First-principles data

r²SCAN+D3 predicts that phosphoric acid in P21/c has an atomic volume of 9.6 Å³ per atom. Experimentally, H3PO4 (P21/c) has a volume of 10.06 Å³/atom (295 K, diffraction).

rVV10 gives claudetite (arsenic(III) oxide) an atomic volume of 15.8 Å³ per atom. When it is measured, the volume is 16.34 Å³/atom (298 K, diffraction).

MACE-MPA-0 (a learned potential that was trained on PBE), at its own relaxed structure and not DFT's predicts that hexagonal erbium disilicide has an atomic volume of 18.8 Å³ per atom.

r2SCAN meta-GGA gives LaNi12B6 in Cmc21 an atomic volume of 10.2 Å³ per atom. Experimentally, it has a volume of 10.37 Å³/atom (diffraction).